Computed values

[r²SCAN+rVV10] Pt2Cd3 (#164): volume = 19.5 Å³ per atom
[r²SCAN] EuRu2As2 (#139): volume = 18.8 Å³ per atom
[r²SCAN] SmPdAu2 (#139): volume = 19.4 Å³ per atom
[r²SCAN] CsKMg2F6 (#123): volume = 13.6 Å³ per atom
[r²SCAN+rVV10] Na3TlI4 (#139): volume = 35.7 Å³ per atom
[r²SCAN] CuGaCl4 (#112): volume = 24.9 Å³ per atom [experimental value: volume = 24.90 Å³/atom (288 K, diffraction)]
[r²SCAN] rhombohedral MgNbF6: volume = 14.7 Å³ per atom
[r²SCAN] LiAl3O(BO4)(BO3) (#11): volume = 8.2 Å³ per atom
[r²SCAN] U2N2BrCl (#99): volume = 19.3 Å³ per atom
[r²SCAN+rVV10] Ca(OH)I (Pnma): volume = 19.4 Å³ per atom
[vdW-DF3-opt2] CsBiCl6 (#148): volume = 29.5 Å³ per atom
[HSE06+D3] ilmenite-type TiSnO3: volume = 14.6 Å³ per atom
[r²SCAN] TlTi6S8 (#147): volume = 17.8 Å³ per atom
[LDA] LaFeGe3 (#107): volume = 17.8 Å³ per atom [experimental value: volume = 19.01 Å³/atom (295 K, diffraction)]
[r²SCAN+rVV10] Li4Sc5Po6Te4 (#12): volume = 27.6 Å³ per atom
[r²SCAN+U] TlCrVO7 (P1): volume = 15.9 Å³ per atom
[r²SCAN] Am2O3 (P-3m1): volume = 14.8 Å³ per atom [experimental value: Am2O3 (Ia-3): volume = 16.77 Å³/atom (diffraction)]
[HSE06+D3] MnBrCl (#156): volume = 23.9 Å³ per atom
[r²SCAN] perovskite-type ScRh3B: volume = 13.7 Å³ per atom [experimental value: volume = 13.56 Å³/atom (diffraction)]
[r²SCAN] Fe3AsP2 (P21/c): volume = 12.2 Å³ per atom
[r²SCAN] K4NaAlO4 (#50): volume = 17.3 Å³ per atom
[GGA-PBE] TiN: volume = 9.6 Å³ per atom [experimental value: volume = 9.51 Å³/atom (diffraction)]
[r²SCAN] ZrSnO4 (#65): volume = 12.5 Å³ per atom
[r²SCAN+rVV10] SrZnF4 (I41/a): volume = 14.1 Å³ per atom [experimental value: volume = 14.42 Å³/atom (diffraction)]
[r²SCAN] HfVAs (#139): volume = 16.2 Å³ per atom
[HSE06+D3] ZnIn2Te4 (I-4): volume = 31.9 Å³ per atom
[r²SCAN+rVV10] MoAlB MAB phase (#63): volume = 11.5 Å³ per atom [experimental value: volume = 11.61 Å³/atom (diffraction)]
[GGA-PBE] CsCl-type HfPt: volume = 18.5 Å³ per atom [experimental value: volume = 16.85 Å³/atom (diffraction)]
[r²SCAN] K2LuYO4 (P2/m): volume = 15.6 Å³ per atom
[r²SCAN+rVV10] FeSbS (#14): volume = 16.3 Å³ per atom [experimental value: volume = 16.59 Å³/atom (diffraction)]
[r²SCAN] ZrRhAs (#62): volume = 16.5 Å³ per atom
[r²SCAN] SmPdAs (P63mc): volume = 20.8 Å³ per atom